Computed values

Formula  Symmetry  Case  Functional  Result  expt.
chalcopyrite ZnGeAs₂  I-42d  temperature: 600, bands: hse06, carriers: electrons, doping: 19  strained cells' stresses (r²SCAN)  input longitudinal modulus for the AMSET calculation 128 GPa  -
TaTeS  P2₁/m  -  r²SCAN+rVV10  bulk modulus B0 41 GPa  -
CaRh₂O₄  Pnma  -  G0W0 from r²SCAN, before the exciton  calculated Eg (G0W0, no excitonic correction) 2.24 eV  -
HfTi₂C  Cmmm  (010) facet  r2SCAN meta-GGA  E_surf 2.01 J/m^2  -
defect chalcopyrite ZnGa₂S₄  I-4  -  phonons at Γ and the response to a field (r²SCAN+rVV10)  εs (AMSET input) 8.6; effective polar phonon energy 40 meV  -
FePO₄-II  -  -  r²SCAN+U  volume per atom 10.8 Å³ per atom  FePO4 (P3121): volume = 13.73 Å³/atom (diffraction)
Al₂S₃  R-3m  -  HSE06+D3  formation enthalpy -1.19 eV/atom  Al2S3 (P61): formation enthalpy = -172.9 kcal/mol (298 K, combustion microbomb calorimetry)
Os2NbGa  Fm-3m  -  r2SCAN meta-GGA  calculated VBM–CBM gap 0.00 eV  -
Si₂Te  Cmcm  -  r²SCAN+D4  width of the hyperbolic energy window 0.12 eV; CIELAB chroma 4; L* 64; CIELAB a* -1; CIE b* -4; integrated solar absorptance A_sol of an optically flat surface 69 %  -
CrFe₁₄Si  Cmmm  -  r2SCAN meta-GGA  net magnetization 2.06 μ_B/atom  -
alpha-Ga4GeO8  C2/m  temperature: 300, grain: 20  DFT (PBEsol)  c-axis lattice thermal conductivity at room temperature (BTE, PBEsol) 11.38 W m⁻¹ K⁻¹  -
K₂TlGdI₆  C2  -  HSE06, on the structure from r²SCAN+rVV10  high-frequency relative permittivity 3.44  -
Ta4FeGa  P4/mmm  -  Meep, on r²SCAN  polarization extinction ratio (PER) of the wire grid at 248 nm 34.6 dB; wire-grid transmission for the passed polarisation at 248 nm 45 %  -
ScInS₃  Fddd  temperature: 300  r²SCAN+rVV10  r2SCAN-BTE orientationally averaged lattice thermal conductivity at room temperature in the isotopically pure limit 2.07 W m⁻¹ K⁻¹; Γ_4ph/Γ_total of heat-carrying phonons at room temperature (r2SCAN, BTE) 8.2 %; mean free path above which phonons carry half of the heat at room temperature (Boltzmann transport, r²SCAN) 33.8 nm  -
MoCr3  Cmcm  -  r2SCAN meta-GGA  vF (rms) 6.09 10⁵ m/s; ωp,a 3.95 eV; unscreened plasma frequency along b 4.00 eV; ωp,c 3.94 eV  -
Ca5TaN5  Pbcm  -  r2SCAN meta-GGA  formation enthalpy -1.31 eV/atom  -